Computed values

| Crystal | Space group | System | expt. | Method | Remark | V/N [Å^3/atom] |
|---|---|---|---|---|---|---|
| Cu2AuTe6 | P-31m | - | - | HISS+SOC | - | 24.2 |
| PdCo$_2$RhO$_6$ | R3 | R3 ordering, 75% unlike pairs | - | CHGNet 0.3.0 (machine-learned potential) | - | 10.7 |
| Ba$_2$TiTaO$_6$ | Fm-3m | P = 4.5 GPa | - | DFT-r2SCAN | - | 13.0 |
| C6F15P | R-3 | at 1.5 GPa | C6F15P (R-3) at ambient pressure: volume = 12.85 Å³/atom (100 K, diffraction) | rVV10 | - | 11.4 |
| Sr$_2$Au$_2$Bi | Immm | - | - | HSEsol | - | 27.7 |
| CsKMoOF$_5$ | Imm2 | - | - | DFT-HSE06 | - | 20.7 |
| As$_2$TeO$_6$ | Cmce | - | - | DFT-r2SCAN | - | 13.8 |
| CuHgF$_5$ | C2/m | - | - | DFT-r2SCAN | doubtful | 13.4 |